Computed values

r2SCAN+rVV10 gives CsHgSiTe3 (C2/m, monoclinic) a mean atomic volume of 37.0 Å³ per atom. Measurements on TiO2 (I41/amd) find a volume of 11.37 Å³/atom (298 K, diffraction). DFT-r2SCAN gives anatase (titanium(IV) oxide) a mean atomic volume of 11.4 Å³ per atom. DFT-r2SCAN predicts that AgOsO3 (Fd-3m, cubic) has a mean atomic volume of 13.2 Å³ per atom. DFT-r2SCAN gives RaPdH2 (P3121, trigonal) a mean atomic volume of 17.6 Å³ per atom. DFT-HSE06 gives PbBeGeO4 (I-4, tetragonal) a mean atomic volume of 13.6 Å³ per atom. r2SCAN+rVV10 gives Cd3Te2Br2 (P-4m2, tetragonal) a mean atomic volume of 33.3 Å³ per atom. optB86b-vdW predicts that Y(OH)2Br (P21/m) has a mean atomic volume of 12.6 Å³ per atom. DFT-r2SCAN predicts that Ti2TaAu (Fm-3m, cubic) has a mean atomic volume of 16.7 Å³ per atom. DFT-r2SCAN gives LiBiTi2O6 (P1, triclinic) a mean atomic volume of 12.7 Å³ per atom. DFT-r2SCAN gives CaCu2O2 (I41/amd, tetragonal) a mean atomic volume of 13.1 Å³ per atom. In experiments on PbS (Fm-3m), the volume is 26.15 Å³/atom (diffraction). DFT-r2SCAN gives PbS (I4/m) a mean atomic volume of 28.8 Å³ per atom. DFT-r2SCAN predicts that Nd3Cu4Sn4 (Immm, orthorhombic) has a mean atomic volume of 21.8 Å³ per atom. DFT-r2SCAN gives Tc2Rh (Cmcm) a mean atomic volume of 14.0 Å³ per atom. DFT-r2SCAN predicts that Ba2PdTl (P-3m1, trigonal) has a mean atomic volume of 36.9 Å³ per atom. r2SCAN+rVV10 predicts that CaSnS2 (I41/amd, tetragonal) has a mean atomic volume of 23.7 Å³ per atom. In the lab, SiSe2 (Ibam) shows a volume of 28.28 Å³/atom (diffraction). r2SCAN+rVV10 gives orthorhombic silicon(IV) selenide a mean atomic volume of 28.0 Å³ per atom. Experimentally, ZnCN2 (I-42d) has a volume of 13.16 Å³/atom (293 K, diffraction). DFT-HSE06 predicts that zinc carbodiimide (R3m, rhombohedral) has a mean atomic volume of 12.5 Å³ per atom. r2SCAN+rVV10 predicts that InAlAs2 (R3m, rhombohedral) has a mean atomic volume of 25.3 Å³ per atom. DFT-r2SCAN predicts that W2TcAlSi5 (P4/nmm, tetragonal) has a mean atomic volume of 13.4 Å³ per atom. DFT-r2SCAN gives Na11Te4F3 (Imm2, orthorhombic) a mean atomic volume of 24.4 Å³ per atom. DFT-r2SCAN predicts that Nb4WRe2Ru (I4/mmm, tetragonal) has a mean atomic volume of 16.3 Å³ per atom. DFT-r2SCAN predicts that Sr2Pd2N (Pmmm, orthorhombic) has a mean atomic volume of 21.6 Å³ per atom. DFT-r2SCAN gives Li3Y2AgSi4 (P-4m2, tetragonal) a mean atomic volume of 17.9 Å³ per atom. DFT-r2SCAN gives Na2InNpO6 (P21/c) a mean atomic volume of 12.9 Å³ per atom.